Simulation summary

Task: estimate the hybrid DFT (HSE06) result for NbWRu2Rh2 (Imm2).
Answer: energy of formation 0.1 eV per atom

Q: What does MACE-MPA-0 (machine-learned potential) give for CaZrO3 (I4/mcm)?
A: The energy of formation is -3.3 eV per atom.
Measurements on CaZrO3 (Pnma) find a formation enthalpy of -1767 kJ/mol (298 K, Kubaschewski's thermochemical tables).

Q: What does hybrid DFT (HSE06) give for Ba3SrGe2O6 (P-3m1)?
A: The energy of formation is -2.4 eV per atom.

Q: What does hybrid DFT (HSE06) give for AgFeS2 (I-4)?
A: The energy of formation is -0.5 eV per atom.

Task: estimate the MACE-MPA-0 (machine-learned potential) result for Zr3S2Te2Se2 (P1) (ordered P1 structure with 60% unlike-atom pairs) (remark: doubtful: it includes the strain energy of another functional's geometry).
Answer: energy of formation -1.2 eV per atom

Task: estimate the SevenNet-0 (machine-learned potential) result for Ru2Co8In5Ga (I4/mmm).
Answer: energy of formation 0.1 eV per atom

Q: What does hybrid DFT (HSE06) give for TiTaCo5Pt (Pmm2)?
A: The energy of formation is 0.0 eV per atom.

Task: estimate the DFT-PBEsol result for Cd3PbTe4 (P-43m).
Answer: energy of formation -0.3 eV per atom

Q: What does DFT-PBEsol give for SrHfSb2 (R-3m)?
A: The energy of formation is -0.8 eV per atom.

Q: What does DFT-PBEsol give for Zr3SiAs (Cmcm)?
A: The energy of formation is -0.8 eV per atom.

Q: What does PET-OMat-S (machine-learned potential) give for kesterite-type Cu2ZnSnSe4?
A: The energy of formation is -0.4 eV per atom.
When Cu2ZnSnSe4 (I-4) is measured, the formation enthalpy is -391.91 kJ/mol (298 K, calorimetry from elements).

Q: What does DFT-PBEsol give for DyCuNiGe2 (I-4m2)?
A: The energy of formation is -0.6 eV per atom.

Task: estimate the DFT-PBEsol result for Pb2Zn2SeTe3 (P3m1).
Answer: energy of formation -0.3 eV per atom

Task: estimate the DFT (r2SCAN) result for Pd5NiSi6 (C2/m) (remark: doubtful: it includes the strain energy of another functional's geometry).
Answer: energy of formation -0.2 eV per atom

Task: estimate the SCAN result for Pd6Se (R-3m) (remark: doubtful: it includes the strain energy of another functional's geometry).
Answer: energy of formation 0.0 eV per atom

Q: What does MACE-MPA-0 (machine-learned potential) give for CdIn2O4 (P-42m)?
A: The energy of formation is -1.4 eV per atom.